We ran DFT-r2SCAN on ScCuS₂ in Pnma and found that its volume is 18 Å^3/atom. In the lab, ScCuS2 (P3m1) shows a volume of 18.40 Å³/atom (diffraction).

When Bi₃Y₄As in Cmmm is calculated with r²SCAN+rVV10, the volume is 29 Å^3/atom.

We ran DFT-r2SCAN on Zn₅Au₃Ti in P6₃/mcm and found that its volume is 16 Å^3/atom.

We ran DFT-r2SCAN on LaNiPdSn2 in P4/nmm and found that its volume is 21 Å^3/atom.

We ran DFT-r2SCAN on half-Heusler SnAuHo and found that its volume is 25 Å^3/atom. As measured, SnAuHo (F-43m) has a volume of 24.22 Å³/atom (diffraction).

When IrNiCo₁₄ in P4/mmm is calculated with DFT-r2SCAN, the volume is 11 Å^3/atom.

We ran DFT-r2SCAN on CuPtIrHf in Pmmm and found that its volume is 15 Å^3/atom.

We ran DFT-r2SCAN on AgPtBa₂ in Amm2 and found that its volume is 32 Å^3/atom.

We ran r²SCAN+rVV10 on CaLa₂CBi in P4/mmm and found that its volume is 27 Å^3/atom.

We ran r²SCAN+U on Ni₂TlCs₂F₇ in I4/mmm and found that its volume is 16 Å^3/atom.

When Ac₄B₄Br₅ in C2/m is calculated with r²SCAN+rVV10, the volume is 26 Å^3/atom.

We ran DFT-r2SCAN on Ga₂Cu₄Hf₃ in P6̄2m and found that its volume is 16 Å^3/atom.